Calculated properties

tantalum germanide (TaGe) (P6₃/mmc) by DFT (LDA) → average volume per atom 21.0 Å³ per atom
HfZrSi2O8 (C222) by DFT (PBEsol) → average volume per atom 11.3 Å³ per atom
Ga₂S₂Se (P3̄m1), under 1 GPa by PBE+D3(BJ) → average volume per atom 22.1 Å³ per atom
Sc5Al3N8 (Pm), -0.8% biaxial strain in the (001) plane by DFT (PBE) → average volume per atom 10.3 Å³ per atom
Mg₂TiSiO₆ (R3) by PBE+U → average volume per atom 9.8 Å³ per atom
magnesium silicide (MgSi₃) (P6̄m2) by DFT (PBE) → average volume per atom 16.6 Å³ per atom
magnesium zinc oxide (Mg₂Zn₅O₇) (R3m), under 16 GPa by DFT (PBEsol) → average volume per atom 10.8 Å³ per atom
W2MoSi6 (C222) by DFT (LDA) → average volume per atom 13.1 Å³ per atom
Ti2CN (Pmmn) by DFT (r2SCAN) → average volume per atom 9.8 Å³ per atom
barium manganese phosphide (BaMn₂P₂) (P3̄m1) by DFT (LDA) → average volume per atom 17.9 Å³ per atom [lab value: BaMn2P2 (I4/mmm): volume = 21.29 Å³/atom (diffraction)]
hafnium tungsten nitride (HfW₅N₆) (C2/m) by DFT (PBEsol) → average volume per atom 10.7 Å³ per atom
silver lithium sulfide (AgLiS) (Cmcm), biaxial ε∥ = -1%, (010) plane by DFT (LDA) → average volume per atom 16.9 Å³ per atom
gallium aluminum nitride (Ga₃AlN₄) (Cm) by GFN1-xTB (tight binding) → average volume per atom 12.8 Å³ per atom
osmium silicide (Os₃Si) (Fm3̄m) by PET-OMat-S (machine-learned potential) → average volume per atom 14.2 Å³ per atom
Na2Fe2Ge2O7 (Ama2) by PBE+U → average volume per atom 14.3 Å³ per atom
1T-stannic sulfide by DFT (LDA) → average volume per atom 21.7 Å³ per atom
zinc tin trioxide (ZnSnO₃) (R3c) by DFT (PBE) → average volume per atom 11.8 Å³ per atom
Ga₂SeS (Pmn2₁), under 2 GPa by DFT (PBE) → average volume per atom 21.8 Å³ per atom
tungsten titanium ruthenium oxide (W₂TiRuO₈) (Cm) by DFT (PBEsol) → average volume per atom 11.2 Å³ per atom
BiYO₂Te (I4mm), uniaxial strain ε = +0.8% along [100] by PBE+D3(BJ) → average volume per atom 19.4 Å³ per atom
Li3AlH6 (R-3), +1% uniaxial strain along [0001] by PBE+D3(BJ) → average volume per atom 8.3 Å³ per atom [lab value: unstrained Li3AlH6 (R-3): volume = 8.94 Å³/atom (diffraction)]
calcium chromium oxide (Ca₂Cr₂O₅) (Pbam), biaxial ε∥ = -2%, (001) plane by DFT (r2SCAN) (remark: not the ground state) → average volume per atom 11.3 Å³ per atom
potassium metaniobate (KNbO₃) (Pm3̄m), uniaxial strain ε = +1.2% along [111] by DFT (r2SCAN) → average volume per atom 12.8 Å³ per atom [lab value: unstrained KNbO3 (P4mm): volume = 12.98 Å³/atom (diffraction)]
Zr₅CuSn₃ intermetallic (P6₃/mcm), uniaxial strain ε = -1% along [112̄0] by PET-OMAD-S (machine-learned potential) → average volume per atom 20.4 Å³ per atom